DFT results

C10H16O5 (P1), at 1 GPa
functional: PET-OMAD-S+D3(BJ) (machine-learned potential)
average volume per atom: 7.5 Å³ per atom
lab value: C10H16O5 (P1) at ambient pressure: volume = 8.60 Å³/atom (200 K, diffraction)

hexagonal WTiS2Se2 (No. 187), +2.4% biaxial strain in the (0001) plane
functional: r2SCAN+D3(BJ)
average volume per atom: 20.5 Å³ per atom

Sc3GeN (Pm-3m), at 12 GPa
functional: r2SCAN+SOC
average volume per atom: 15.1 Å³ per atom

orthorhombic Mg2NbN3 (No. 64)
functional: r2SCAN
average volume per atom: 12.5 Å³ per atom

orthorhombic Hf2VMoN2 (No. 38)
functional: HSE06
average volume per atom: 13.2 Å³ per atom

SiC (P3m1), +1% biaxial strain in the (11-20) plane
functional: PBEsol
average volume per atom: 10.5 Å³ per atom
lab value: unstrained SiC (R3m): volume = 10.33 Å³/atom (diffraction)

Ga4Al4TeSe7 (P3m1), +1.5% biaxial strain in the (0001) plane
functional: r2SCAN+D3(BJ)
average volume per atom: 25.9 Å³ per atom

tetragonal YCu2AlGa (No. 107), at 5 GPa
functional: vdW-DF2
average volume per atom: 17.6 Å³ per atom

rhombohedral In2CoNiSn2 (No. 160)
functional: PBEsol
average volume per atom: 19.1 Å³ per atom

ScBi3Ru2O9 (C2/m)
functional: SevenNet-0 (machine-learned potential)
average volume per atom: 13.5 Å³ per atom

rhombohedral La2Te2S (No. 166), +3% biaxial strain in the (0001) plane
functional: rev-vdW-DF2
average volume per atom: 35.8 Å³ per atom

pyrite-type PbO2 (No. 205)
functional: revM06
average volume per atom: 12.5 Å³ per atom
lab value: PbO2 (P42/mnm): volume = 13.88 Å³/atom (diffraction)